Q: What does PBE+D3(BJ) give for BaSi2 (P6/mmm)?
A: The formation energy per atom is -0.40 eV atom⁻¹.
When BaSi2 (Pnma) is measured, the formation enthalpy is -140 kJ/mol (powder, Knudsen effusion vapour pressures).

Q: What does PBE give for InGaSbBi (R3m) (remark: doubtful: it includes the strain energy of another functional's geometry)?
A: The formation energy per atom is 0.00 eV atom⁻¹.

Task: estimate the r2SCAN+D3(BJ) result for GaNbSe2Te2 (P-6m2).
Answer: formation energy per atom -0.31 eV atom⁻¹

Task: estimate the LDA result for TaNbBi2 (Imm2).
Answer: formation energy per atom 0.35 eV atom⁻¹

Q: What does WC give for Hg3ZnSe4 (P3m1)?
A: The formation energy per atom is -0.31 eV atom⁻¹.

Q: What does LDA give for WTiO4 (Cmmm) (remark: doubtful: it includes the strain energy of another functional's geometry)?
A: The formation energy per atom is -2.86 eV atom⁻¹.

Q: What does PBE give for Sn3Zn3As4 (P-42m) (remark: doubtful: it relaxed to a cell whose proportions differ from the given one's by over 8%)?
A: The formation energy per atom is 0.13 eV atom⁻¹.

Task: estimate the PBE result for Fe6CdSb4 (P-6m2).
Answer: formation energy per atom 0.26 eV atom⁻¹

Task: estimate the PBE+D3 result for Ca2AsCl (P3m1).
Answer: formation energy per atom -1.79 eV atom⁻¹

Task: estimate the PBE result for Ga5InN6 (P3m1).
Answer: formation energy per atom -0.31 eV atom⁻¹

Q: What does r2SCAN give for strontium zirconium trioxide (P4mm) (remark: doubtful: it includes the strain energy of another functional's geometry)?
A: The formation energy per atom is -3.60 eV atom⁻¹.
Experimentally, SrZrO3 (Pnma) has a formation enthalpy of -422.6 kcal/mol (298 K).

Q: What does PW91 give for a sheet of TiSn2S4Se2 (remark: doubtful: it includes the strain energy of another functional's geometry)?
A: The formation energy per atom is -0.62 eV atom⁻¹.

Q: What does MS2 give for SrAl2HfO6 (P4/mmm) (remark: doubtful: it includes the strain energy of another functional's geometry)?
A: The formation energy per atom is -2.97 eV atom⁻¹.

Task: estimate the PBEsol result for theta-dinickel silicide (P6_3/mmc).
Answer: formation energy per atom -0.58 eV atom⁻¹
As measured, Ni2Si (orthorhombic, Pnma) has a formation enthalpy of -34.1 kcal/mol (298 K).

Q: What does PBE give for Li6LaYBi4 (P2/m)?
A: The formation energy per atom is -0.72 eV atom⁻¹.

Task: estimate the rev-vdW-DF2 result for GeBi3SbS7 (P3m1).
Answer: formation energy per atom -0.43 eV atom⁻¹

Task: estimate the PET-OMAD-S (machine-learned potential) result for tantalum tetratelluride (P4/mcc).
Answer: formation energy per atom -0.26 eV atom⁻¹

Task: estimate the MACE-MPA-0 (machine-learned potential) result for ZrSi2N4 (P2_1/m).
Answer: formation energy per atom -1.09 eV atom⁻¹

Q: What does MACE-MPA-0 (machine-learned potential) give for Ta2NbAl9 (C2/m)?
A: The formation energy per atom is -0.37 eV atom⁻¹.

Q: What does r2SCAN give for Sr3ZrSn2O9 (P-3m1)?
A: The formation energy per atom is -2.83 eV atom⁻¹.

Task: estimate the PBEsol result for AlGa2N3 (Imm2).
Answer: formation energy per atom -0.87 eV atom⁻¹

Task: estimate the PBEsol result for InGa2Sb3 (P3m1).
Answer: formation energy per atom -0.08 eV atom⁻¹

Task: estimate the r2SCAN result for Zn3SeTe2 (C2/m).
Answer: formation energy per atom -0.31 eV atom⁻¹

Q: What does r2SCAN give for InSn (P63/mmc)?
A: The formation energy per atom is 0.11 eV atom⁻¹.